Computed values

HSE06@PBE gives orthorhombic ordered Mg0.25Zn0.75O [Amm2] (-2.4% uniaxial strain along [010]) a calculated energy band gap of 2.98 eV. Measurements on Mg0.25Zn0.75O (alloy, wurtzite, P63mc) find a band gap of 3.8 eV (film, 300 K, optical absorption).
HSE03 gives monoclinic GeO2 [C2/m] a calculated energy band gap of 2.91 eV. When GeO2 (rutile, P42/mnm) is measured, the band gap is 4.68 eV.